Within PET-OMat-S (machine-learned potential), Ta2WSi2C5 [P3m1] is found to have a mean atomic volume of 12 Å^3/atom.
WAs2 [C2/m] was studied in PET-MAD-S 1.6 (machine-learned potential), where its mean atomic volume equals 17 Å^3/atom.
MoWO5 [C2/c] was studied in MACE-MPA-0 (machine-learned potential), where its mean atomic volume equals 13 Å^3/atom.
Within r2SCAN+D3(BJ), C3H6N8 [P-1] (pressure: 2 GPa) is found to have a mean atomic volume of 8 Å^3/atom. In the lab, C3H6N8 (P-1) at ambient pressure shows a volume of 8.57 Å³/atom (150 K, diffraction).
cubic Laves phase ZrCo2 (biaxially strained by +1.5% in the (001) plane) was studied in PBEsol, where its mean atomic volume equals 13 Å^3/atom. In the lab, unstrained ZrCo2 (Fd-3m) shows a volume of 13.89 Å³/atom (diffraction).
AgCuCl6 [R-3] (pressure: 4.5 GPa) was studied in r²SCAN, where its mean atomic volume equals 20 Å^3/atom.
body-centered cubic Ta (biaxially strained by +0.5% in the (111) plane) was studied in PBEsol, where its mean atomic volume equals 18 Å^3/atom. When unstrained Ta (Im-3m) is measured, the volume is 18.06 Å³/atom (diffraction).
La6Bi3PS2 [C2/m] was studied in PBEsol, where its mean atomic volume equals 30 Å^3/atom.